DFT results

According to M06-SX, Sc4S2TeSeCl4 in Cm has a calculated bandgap of 1.95 eV.

According to TASK, Sn2SeTe in Pmn21 has a calculated bandgap of 0.92 eV.

At the DD-PBE0 level, ScInGaAlO6 in R3 shows a calculated bandgap of 4.84 eV.

According to GW (G₀W₀@PBE), CsCl3 in R-3m has a calculated bandgap of 5.86 eV.

According to GGA-PBEsol, TiMo4Al in C2/m (+1.5% uniaxial strain along [001]) has a calculated bandgap of 0.00 eV.

At the HSE06+D3(BJ) level, CuS2C2O6F6 in P-1 (-0.5% [010] uniaxial strain) shows a calculated bandgap of 3.84 eV.

Measurements on unstrained TaSe2 (phase not stated) find a band gap of 0 eV (a metal, no gap). At the r2SCAN+D3(BJ) level, TaSe2 in Fmm2 ((010) in-plane biaxial strain of +2%, no out-of-plane cell relaxation) shows a calculated bandgap of 0.00 eV.

At the optB88-vdW level, Cd2ZnWO6 in P2_1/c shows a calculated bandgap of 2.47 eV.

According to HSE, SrGeCl6 in R-3m (remark: doubtful: it relaxed to a cell whose proportions differ from the given one's by over 8%) has a calculated bandgap of 3.52 eV.

In experiments on Bi2O3 (P-421c), the band gap is 2.58 eV (β, tetragonal). At the HSE level, beta-Bi2O3 shows a calculated bandgap of 2.82 eV.

Experimentally, unstrained NiMoO4 (C2/m) has an optical gap of 2.81 eV (powder, UV-Vis diffuse reflectance). At the HSE level, alpha-NiMoO4 in C2/m (+2.4% biaxial strain in the (100) plane, other dimensions held) shows a calculated bandgap of 4.24 eV.

According to evGW0@r2SCAN, Cs2AuBi in Cmcm has a calculated bandgap of 1.63 eV.

At the HSE level, Cs2ZnS2 in Ibam (at the lattice parameters of Rb2ZnS2) shows a calculated bandgap of 4.00 eV.

According to PBEsol+DMFT, Sc2IrCo in Fm-3m has a calculated bandgap of 0.00 eV.

According to HSE, Cd4Sb2Te in I4/mmm has a calculated bandgap of 0.00 eV.

At the HSE06+D3 level, C24H18N6 in P-1 shows a calculated bandgap of 0.59 eV.

At the rev-vdW-DF2 level, ordered CaIn0.8Al0.2 in P4/mmm shows a calculated bandgap of 0.00 eV.

At the HSE level, MgZrO3 in Amm2 shows a calculated bandgap of 3.52 eV.

At the r2SCAN+rVV10 level, Sn3Cl8 in P21/c shows a calculated bandgap of 2.23 eV.

According to M05-2X, MgCd5O6 in P31m has a calculated bandgap of 4.49 eV.

At the BEEF-vdW level, W2TiMoS8 in P3m1 (+1.6% biaxial strain in the (0001) plane) shows a calculated bandgap of 0.00 eV.

Measurements on ZnCd5O6 (alloy, Fm-3m) find an optical gap of 2.88 eV (film, optical absorption). According to GGA-PBEsol, ZnCd5O6 in P31m has a calculated bandgap of 0.00 eV.

At the r²SCAN level, MnPd5Bi in P4/mmm (parallel (FM) spin order) shows a calculated bandgap of 0.00 eV.

According to r2SCANh, SO2 in Aea2 has a calculated bandgap of 3.77 eV.

According to PBEsol+D3(BJ), CdHgZn6Te8 in Cm (+3% [010] uniaxial strain) has a calculated bandgap of 0.61 eV.

At the CAM-B3LYP level, Fr2TeCl6 in Fm-3m (biaxially strained by +0.8% in the (110) plane) shows a calculated bandgap of 6.20 eV.

At the r2SCAN+D3(BJ) level, TaPt2Se3Te3 in Cm (at 4 GPa) shows a calculated bandgap of 0.00 eV.

According to r²SCAN, Hf3TiCr2Si4 in Amm2 has a calculated bandgap of 0.00 eV.

In the lab, unstrained Cu2ZnSiTe4 (tetragonal, I-42m) shows a band gap of 1.47 eV. According to HSE, stannite-type Cu2ZnSiTe4 (-3% [110] uniaxial strain) has a calculated bandgap of 0.87 eV.

According to r2SCAN+D3(BJ), LiO2Br in P4_2/ncm (biaxially strained by -2.4% in the (001) plane) has a calculated bandgap of 1.74 eV.

At the GGA-PBEsol level, RbNa2Bi in Cmcm shows a calculated bandgap of 0.00 eV.

According to DD-r2SCANH, Ca2ZrTiO6 in P4/mmm has a calculated bandgap of 3.67 eV.